Calculated properties

crystal	space group	system	method	average volume per atom [A^3/atom]	experiment
rhombohedral YSmN2	No. 166	-	r2SCAN+rVV10	15.4	-
monoclinic CsTaAs2O8	No. 12	-	r²SCAN	18.0	-
monoclinic LuLiO2	No. 8	-	r²SCAN	11.8	-
trigonal Ta2UC3	No. 164	-	r²SCAN	12.2	-
tetragonal PaYRa2O6	No. 128	-	r²SCAN	17.4	-
cubic BiRbO3	No. 221	-	r²SCAN	15.3	-
orthorhombic NbLiN2	No. 51	-	r²SCAN	11.6	-
monoclinic MoKCl3	No. 12	-	r2SCAN+U+rVV10	27.2	-
orthorhombic tellurium	No. 65	-	GGA-PBE	32.7	Te (P3121): volume = 33.99 Å³/atom (diffraction)
orthorhombic sodium tetrachloroberyllate	No. 70	-	r²SCAN	23.1	-
trigonal Zn2CuIrLi2	No. 156	-	r²SCAN	13.1	-
orthorhombic PtRb2O2	No. 71	without spin polarization	r²SCAN	18.2	-
tetragonal In2Ba3O6	No. 139	-	GGA-PBE	17.9	volume = 17.29 Å³/atom (diffraction)
cubic Tc2RbCsCl6	No. 225	-	HSE06	29.3	-
tetragonal CrCoLiO4	No. 76	-	r²SCAN	9.3	-
orthorhombic ordered Mg0.5Zn0.5Te	No. 33	-	r2SCAN+rVV10	30.7	-
tetragonal Fe3Rb4Cl12	No. 139	-	HSE06	27.3	-
tetragonal IrBaGe2P	No. 107	-	r²SCAN	20.5	-
MgFe(OH)4	P-3m1	-	r2SCAN+rVV10	8.0	-
orthorhombic BaSiOTeSe	No. 33	-	HSE06+D3	25.1	-
tetragonal Pb2TlSm	No. 123	-	GGA-PBEsol	27.4	-
orthorhombic Hg2CsBr5	No. 59	-	r2SCAN+rVV10	34.3	Hg2CsBr5 (P21/m): volume = 35.19 Å³/atom (diffraction)
cubic NiSr2TeO6	No. 225	-	r2SCAN+U	12.4	NiSr2TeO6 (C2/m): volume = 12.34 Å³/atom (diffraction)
PbF2	P42/mnm	-	r2SCAN+rVV10	20.1	PbF2 (Fm-3m): volume = 18.02 Å³/atom (diffraction)
Sc2Ni3Ge	P63/mmc	-	r²SCAN	14.0	-
monoclinic Ca3Na2Sb4	No. 14	-	r2SCAN+rVV10	28.9	-
orthorhombic AgK2Sb	No. 63	-	r²SCAN	34.2	AgK2Sb (C2221): volume = 33.97 Å³/atom (diffraction)
cubic La7As2Se6	No. 225	-	r²SCAN	30.7	-
Cs2TlGaTe4	I-42m	-	r²SCAN	39.9	-
rhombohedral IrNi3Y2	No. 166	-	r²SCAN	15.8	-
tetragonal SnMgLi2Se4	No. 82	-	r2SCAN+rVV10	25.4	-
orthorhombic Co4MnY	No. 65	-	r²SCAN	14.6	-